Computed values

| crystal | space group | system | theory | remark | result | measured |
|---|---|---|---|---|---|---|
| Hf4CrN5 | I4/m | -2% biaxial strain in the (001) plane | MACE-MPA-0 (machine-learned potential) | - | energy difference ΔE with respect to the unstrained lattice 13.93 meV per atom; average in-plane normal stress (+ tensile, − compressive) -10.76 GPa | - |
| PbGeCS | P3m1, No. 156 | - | RPBE | - | near-Fermi-level density of states (DOS, window half-width ≈ 0.2 eV) 0.500 states/eV per atom; mean Fermi speed 5.443 10⁵ m/s | - |
| platinum zinc selenide (Pt2ZnSe3) | P-3m1, No. 164 | - | DFT (PBEsol) | - | average volume per atom 19.1 A^3/atom | - |
| zirconium titanium carbide (Zr2TiC) | P6_3/mmc, No. 194 | - | PET-OMat-S (machine-learned potential) | - | average volume per atom 17.4 A^3/atom | - |
| TiMoN2 | P-3m1 | - | LDA (VWN) | - | calculated VBM–CBM gap 0.00 eV | - |
| ordered AlAs0.75Sb0.25 | R3m, No. 160 | P = 2 GPa | DFT (PBE) | - | average volume per atom 24.4 A^3/atom | - |
| GaSb2BBi4 | P3m1, No. 156 | - | DFT (PBE) | - | formation enthalpy 0.38 eV atom⁻¹ | - |
| ordered HfS0.5Se1.5 | C2, No. 5 | - | DFT (PBEsol) | - | m_h* (harmonic average over directions) 1.962 mₑ | - |
| strontium zirconium tin oxide (Sr3ZrSn2O9) | P-3m1, No. 164 | - | DFT (PBEsol) | doubtful: it includes the strain energy of another functional's geometry | formation enthalpy -2.69 eV atom⁻¹ | - |
| magnesium lead sulfide (MgPbS2) | Pmmn, No. 59 | uniaxial strain ε = +1% along [100] | HSE06@PBE | - | calculated VBM–CBM gap 1.72 eV | - |
| Au2In intermetallic | P6_3/mmc, No. 194 | - | SevenNet-l3i5 (machine-learned potential) | - | average volume per atom 19.7 A^3/atom | - |
| calcium selenide (CaSe2) | I4/mmm, No. 139 | [001] axis strained by +3%, remaining dimensions unchanged | HSE06@PBE | - | calculated minimum direct band gap 1.129 eV | - |
| wurtzite InP | P63mc | +1.6% uniaxial strain along [1-100] | DFT (PBEsol) | - | calculated minimum direct band gap 0.555 eV | InP (P63mc): band gap 1.42 eV (nanostructure, 300 K, photoluminescence) |
| cobalt nickel telluride (CoNiTe2) | P-3m1, No. 164 | uniaxial strain ε = -2% along [0001] | WC | - | near-Fermi-level density of states (DOS, window half-width ≈ 0.2 eV) 0.769 states/eV per atom; mean Fermi speed 3.442 10⁵ m/s | - |
| Ca2InPO2 | I4/mmm, No. 139 | - | DFT (PBE) | - | formation enthalpy -1.76 eV atom⁻¹ | - |
| potassium palladium arsenide (K2PdAs2) | Cmcm, No. 63 | - | r2SCAN meta-GGA | without LO-TO splitting | highest phonon wavenumber at q = 0 (without LO–TO splitting) 287 cm-1 | - |